Calculated properties

Compound & Space group & System & Method & Remark & Result & experimental value \\
\hline
tetragonal barium molybdate & - & +0.8% [100] uniaxial strain & r²SCAN & - & lattice constant c 12.73 Å; density 4.899 g/cm³; mean distance to the nearest neighbour 1.934 Å; shortest distance from Ba to its first shell of neighbours 2.744 Å; longest distance from Ba to its first shell of neighbours 2.796 Å; mean transverse strain -0.307 % & unstrained BaMoO4 (scheelite, I41/a): density 4.975 g/cm³; unstrained BaMoO4 (tetragonal, I41/a): a = 5.57, c = 12.786 Å \\
BiSBr & P21/m & - & HSE06+D3 & without LO-TO splitting & highest zone-center phonon 278 cm⁻¹ & BiSBr (Pnma): highest zone-centre phonon 287 cm⁻¹ (at room temperature, by Raman spectroscopy, on crystals) \\
CoGaHfOs & F$\bar{4}$3m, cubic & - & HSE & doubtful & theoretical smallest direct gap 0.427 eV & - \\
CaIrNiSi$_{2}$ & I$\bar{4}$m2, tetragonal & - & HSE & - & bulk modulus 131 GPa & - \\